Simulation summary

With PBEsol, we obtain for PtTe2 (space group Pa-3) an average volume per atom of 24 A^3/atom. Experiment gives PtTe2 (P-3m1) a volume of 24.43 Å³/atom (diffraction).
With SCAN, we obtain for intermetallic TaRu4Al3 (space group P4/mmm) an E_form of -0.9 eV/atom.
With HSE06, we obtain for the rubidium iron selenide RbFeSe2 (space group C2/c) (-0.8% (010) biaxial strain) an average volume per atom of 31 A^3/atom.
Calculations on RbGeSbBr6 (space group P312) (-1% uniaxial strain along [0001]) with SevenNet-l3i5 (machine-learned potential) yield an average volume per atom of 40 A^3/atom.
Calculations on Hf4AgN2S (space group P-6m2) with PET-OMat-S (machine-learned potential) yield a second-order elastic constant C44 of 78.70 GPa, a Poisson's ratio (Voigt–Reuss–Hill average) of 0.280, a longitudinal acoustic velocity (polycrystalline average) of 4.624 km s⁻¹, a polycrystalline shear wave velocity of 2.557 km s⁻¹ and a θD from elastic constants of 341.6 K.
With optB86b-vdW, we obtain for intermetallic Pd5PtAg2 (space group P2/m) a DOS within ~0.2 eV of EF of 1.466 states/eV per atom.
Calculations on CuSn2 (space group C2/m) (on the lattice of AgSn2) with PBEsol yield a calculated VBM–CBM gap of 0.0 eV.
Calculations on the magnesium lead tin selenide MgPb3Sn2Se6 (space group P3m1) with r2SCAN yield an E_form of -0.7 eV/atom.
Calculations on the strontium lead fluoride SrPbF6 (space group R-3m) with GLLB-SC yield a calculated direct gap Eg,dir of 6.182 eV.
Calculations on intermetallic Sc2Mn3Ir (space group R-3m) with HSE06 (remark: doubtful: it relaxed to a cell whose proportions differ from the given one's by over 8%) yield a lowest optical-branch frequency at the BZ center (negative for an imaginary mode) of 30.20 1/cm.
With HSEsol, we obtain for Ta2Pb (space group I4/mmm) a lowest optical-branch frequency at the BZ center (negative for an imaginary mode) of 126.9 1/cm.
Calculations on intermetallic RuPt2Al4 (space group R-3m) (-1% axial strain in the [0001] direction) with r2SCAN yield an average Poisson strain of 0.262 %.
With PBEsol, we obtain for PbSi3CGe3 (space group Amm2) (+0.75% biaxial strain in the (010) plane) an average volume per atom of 19 A^3/atom.
With optB86b-vdW, we obtain for ordered BeSn0.5Si0.5P2 (space group I-4) (+1% (001) biaxial strain) a strain energy of 1.695 meV/atom and a mean in-plane normal stress in the tension-positive convention of 1.485 GPa.
With SOGGA, we obtain for CoPd3 (space group P4/mmm) (-2% biaxial strain in the (001) plane) a DOS within ~0.2 eV of EF of 0.964 states/eV per atom, an avg. Fermi velocity vF of 3.850 10⁵ m/s, a near-EF spin polarization of -47.95 %, a maximum local spin moment of 1.983 Bohr magnetons, a strain energy of 7.951 meV/atom and a mean in-plane normal stress in the tension-positive convention of -5.337 GPa. Experiment gives unstrained CoPd3 (phase not stated) an ordered moment of 2 μB (for Co, neutron diffraction).
Calculations on the cobalt aluminum gallium silicide Co2Al2GaSi (space group Imma) with r2SCAN yield a net magnetization of 0.0 Bohr magnetons per atom.
Calculations on D022 VNi3 with LDA (remark: doubtful: the average over energy may be far from the value at the Fermi level itself, and can even change the other way) yield a DOS within ~0.2 eV of EF of 0.672 states/eV per atom.
With LDA, we obtain for intermetallic Ag3PdNi (space group P2/m) (P = 4 GPa) (remark: doubtful) a maximum local spin moment of 0.000 Bohr magnetons.
Calculations on intermetallic ZrAuAl (space group P63/mmc) (-3% axial strain in the [11-20] direction) with r2SCAN yield an average Poisson strain of 1.140 %.
With rev-vdW-DF2, we obtain for N (space group Immm) (P = 3 GPa) an average volume per atom of 15 A^3/atom.
With GAM, we obtain for NaSr2InI4Br2 (space group P1) a mean electronic dielectric constant ε∞ of 3.556 and a directionally averaged long-wavelength refractive index of 1.886.
Calculations on Zr2PdNiZn2In2 (space group P-4m2) with HSE06 yield a lowest optical-branch frequency at the BZ center (negative for an imaginary mode) of 53.40 1/cm.
Calculations on cubic ZnSe (uniaxially strained by +2.25% along [110], zero transverse strain) with DD-RSH-CAM yield a calculated direct gap Eg,dir of 2.808 eV. Measurements on unstrained ZnSe (F-43m) find a band gap of 2.8 eV (bulk).
Calculations on intermetallic RhLiCu4 (space group F-43m) with HISS yield a Poisson's ratio (Voigt–Reuss–Hill average) of 0.303, a longitudinal acoustic velocity (polycrystalline average) of 4.828 km s⁻¹, a polycrystalline shear wave velocity of 2.568 km s⁻¹ and a θD from elastic constants of 364.7 K.